Computed values

[LDA] TiPbO3 (space group P4mm, No. 99) (remark: doubtful): low-frequency dielectric constant = 147 [observed: static permittivity 210 (298 K)]
[PBE] InRu6La2Si3 (space group Pmm2, No. 25), +1.5% uniaxial deformation along [001]: electronic DOS in a window of about ±0.4 eV centered on the Fermi energy = 0.805 states/eV per atom
[PBE] wurtzite CdO (space group P63mc): V/N = 17 Å3/atom [observed: CdO (Fm-3m): volume 12.95 Å³/atom (diffraction)]
[HSE06] Ba2SrTi3O9 (space group P-3m1): calculated band gap = 3.2 eV
[LDA] V2SSe2 (space group P-3m1), at 2 GPa: largest on-site spin moment = 0.497 μB
[PBEsol] Ni12Fe3Mn (space group P4/mmm, No. 123): net spin moment = 1.2 μ_B/atom
[PBEsol] Fe3Mn (space group R-3m, No. 166), +1% (11-20) biaxial strain, out-of-plane dimension fixed: average nearest-neighbor distance ⟨dNN⟩ = 2.424 angstrom, smallest first-neighbour distance of manganese = 2.424 angstrom, longest Mn bond length in the first coordination shell = 2.447 angstrom
[vdW-DF-C09] SnMgS3 (space group R3m, No. 160): formation energy from the elements = -0.9 eV per atom
[PBE] hexagonal CdTe (remark: doubtful): average high-frequency dielectric constant = 9.144, n∞ (orientational average) = 3.024 [observed: CdTe (phase not stated): electronic permittivity 7.2 (80 K); CdTe (zincblende, F-43m): refractive index 2.75 (at 1400 nm, 300 K)]
[TPSS] cubic perovskite MnKF3 (space group Pm-3m, No. 221): net spin moment = 0.0 μ_B/atom
[SevenNet-0+D3(BJ) (machine-learned potential)] CdSr2TeO6 (space group C2/m, No. 12): formation energy from the elements = -2.1 eV per atom
[PBE] Heusler FeCo2In (space group Fm-3m), +3% biaxial strain in the (001) plane (remark: doubtful): electronic DOS in a window of about ±0.2 eV centered on the Fermi energy = 0.454 states/eV per atom, spin polarization near the Fermi level = -6.46 %